Computed values

Within PBEsol, CuAu-ordered In₀.₅Ga₀.₅Sb [P-4m2] (+2% [110] uniaxial strain, lateral dimensions fixed) is found to have a mean nearest-neighbour distance of 2.726 Å, a minimum first-shell coordination distance d_min of Sb of 2.695 Å and a maximum first-shell bond length around antimony of 2.818 Å.
Within PBEsol, CaCuP [P6₃/mmc] (-1.5% uniaxial deformation along [0001]) is found to have a lowest optical-branch frequency at the BZ center (negative for an imaginary mode) of 106.5 cm-1.
Within PBEsol, ordered Sn₀.₃₇₅Ge₀.₃₇₅Si₀.₂₅ [Pmm2] (remark: without LO-TO splitting) is found to have an ω_max(Γ) of 348 cm-1.
Within PBEsol, body-centered cubic nickel is found to have a calculated density of 9.332 g cm⁻³, a mean nearest-neighbour distance of 2.385 Å, an a-axis lattice constant of 2.754 Å and a Ni-site bond length averaged over the 8 nearest neighbours of 2.385 Å. In experiments on Ni (Im-3m), a = 2.82 Å (film, 3.5 nm, grazing-angle XRD). In experiments on Ni (fc cubic, Fm-3m), the density is 8.91 g/cm³ (293 K).
Within PBE, strontium stannate [Cmmm] (in the unit cell of SrTiO₃) is found to have a mean nearest-neighbour distance of 2.137 Å and a Sn-site bond length averaged over the 6 nearest neighbours of 1.976 Å.
Within MACE-MPA-0 (machine-learned potential), FeAl₂ [Pmmm] is found to have an atomic volume of 15 Å3/atom.
Within PBEsol, EuIn2Si2 [P4mm] (+2.4% uniaxial strain along [001]) is found to have an average strain perpendicular to the loading direction of -0.423 %.
ordered Sn₀.₄Si₀.₁Ge₀.₅ [Imm2] ((001) plane strained biaxially by +1.5%) was studied in r²SCAN, where its a-axis lattice constant equals 4.310 Å, its unit cell dimension b equals 4.314 Å, its unit cell dimension c equals 29.83 Å, its calculated density equals 5.185 g cm⁻³, its mean nearest-neighbour distance equals 2.585 Å and its minimum first-shell coordination distance d_min of Sn equals 2.617 Å.
NbP [P-6m2] (on the lattice of WP) was studied in PBEsol, where its calculated bandgap equals 0.0 eV. As measured, unstrained NbP (non-centrosymmetric tetragonal, I41md) has a band gap of 0 eV (metallic, no gap).
Sr₂TiSnO₆ [I4/m] was studied in PBE (remark: without LO-TO splitting), where its ω_max(Γ) equals 753 cm-1.
Within PBEsol, TlAlF4 [C2/c] is found to have a calculated density of 6.264 g cm⁻³, a mean nearest-neighbour distance of 1.947 Å, an a-axis lattice constant of 13.57 Å, a unit cell dimension b of 5.064 Å, a unit cell dimension c of 5.094 Å and a β (conventional cell) of 111.4 °. When TlAlF4 (C2/c) is measured, b = 5.074 Å (neutron powder diffraction, on the paper's own axes). When TlAlF4 (tetragonal, P4/mmm) is measured, the density is 6.09 g/cm³.
GaAlNP [P3m1] ((0001) plane strained biaxially by +0.8%) was studied in SevenNet-l3i5 (machine-learned potential), where its strain-induced change in total energy equals 0.903 meV/atom and its mean in-plane stress σ∥ (positive = tensile) equals 1.191 GPa.
Within r²SCAN, L12 TiPd₃ [Pm-3m] is found to have a Fermi velocity averaged over the Fermi surface of 2.675 10⁵ m/s.
Within r2SCAN+rVV10, ordered Sc₀.₈Ga₀.₂N [Immm] (in the unit cell of Sc₄InN₅) is found to have a conduction-band effective mass of 0.34 mₑ.
Within rSCAN, Hg₄GeS₆ [Cc] ((001) plane strained biaxially by +1.5%) is found to have an atomic volume of 25 Å3/atom.
Within PBE, InAlO₃ [Cc] (+3% [010] uniaxial strain, lateral dimensions fixed) is found to have a mean nearest-neighbour distance of 1.849 Å, a minimum first-shell coordination distance d_min of In of 2.098 Å and a maximum first-shell bond length around indium of 2.201 Å.
Within r²SCAN, Sc₂HfO₅ [Cmc2₁] (-3.6% uniaxial deformation along [100]) is found to have a conduction-band effective mass of 1.61 mₑ.
LaNdCuO4 [I4mm] (-0.8% uniaxial strain along [110]) was studied in PBE, where its average strain perpendicular to the loading direction equals 0.260 %.
Within GFN1-xTB (tight binding), ordered Ge₀.₅Si₂.₅N₄ [Pm] ((001) plane strained biaxially by -3%) is found to have a hole conductivity effective mass (directional harmonic mean) of 2.005 mₑ, a strain-induced change in total energy of 21.47 meV/atom and a mean in-plane stress σ∥ (positive = tensile) of -10.16 GPa.
Within PBE, MnFe₃P₂ [Pm] is found to have an a-axis lattice constant of 5.878 Å, a unit cell dimension b of 3.390 Å, a unit cell dimension c of 10.20 Å and a β (conventional cell) of 90.10 °.
Fe₃Co₂Ni [Cmmm] (-1.5% [010] uniaxial strain, lateral dimensions fixed) was studied in PBE, where its D(E) averaged from about 0.2 eV below to about 0.2 eV above EF equals 0.967 states/eV per atom, its spin polarization near EF equals -72.70 %, its largest local spin magnetic moment μ_spin equals 2.718 μB, its strain-induced change in total energy equals 2.443 meV/atom and its uniaxial stress (tension positive) equals -4.481 GPa.
Within PBE+D3, GeSiCSn [Pmm2] (at 8 GPa) is found to have an atomic volume of 17 Å3/atom.
HfTa2NbN4 [Cmmm] (at 1.5 GPa) was studied in WC, where its D(E) averaged from about 0.2 eV below to about 0.2 eV above EF equals 0.384 states/eV per atom.
Within revPBE, CdCrTe₂ [R3m] is found to have a D(E) averaged from about 0.2 eV below to about 0.2 eV above EF of 0.500 states/eV per atom, a Fermi velocity averaged over the Fermi surface of 3.553 10⁵ m/s, a spin polarization near EF of 100 % and a largest local spin magnetic moment μ_spin of 3.413 μB.
PbCdS2 [P4/mmm] (on the lattice of SnCdS2) was studied in rVV10, where its mean nearest-neighbour distance equals 2.853 Å and its Pb-site bond length averaged over the 6 nearest neighbours equals 2.854 Å.
ordered ZnS₀.₅Se₀.₅ [P-4m2] ((110) plane strained biaxially by +2.4%) was studied in PBE, where its a-axis lattice constant equals 3.942 Å, its unit cell dimension c equals 5.715 Å, its calculated density equals 4.527 g cm⁻³, its mean nearest-neighbour distance equals 2.414 Å, its minimum first-shell coordination distance d_min of Zn equals 2.393 Å and its maximum first-shell bond length around zinc equals 2.477 Å.
Within r²SCAN, Ge₂N₂O [Cmc2₁] is found to have a conduction-band effective mass of 0.32 mₑ.
Within MACE-MPA-0 (machine-learned potential), ordered SnCd₀.₅Zn₀.₅O₂ [P4/mmm] is found to have a lowest optical-branch frequency at the BZ center (negative for an imaginary mode) of -314.8 cm-1.
NiCuIn [P3m1] was studied in RPBE (remark: doubtful: it includes the strain energy of another functional's geometry), where its formation energy per atom equals 0.1 eV atom⁻¹.
ScZnInO₄ [R3m] (applied [0001]–[11-20] shear of +4.5%) was studied in PBE+U, where its calculated bandgap equals 2.2 eV.
Within PBEsol, Zr₆NbN₇ [R-3m] is found to have an atomic volume of 12 Å3/atom.
Within PBEsol, Ti₄Co₇Ge₆ [Im-3m] (+2% [111] uniaxial strain, lateral dimensions fixed) (remark: doubtful) is found to have a D(E) averaged from about 0.4 eV below to about 0.4 eV above EF of 0.639 states/eV per atom.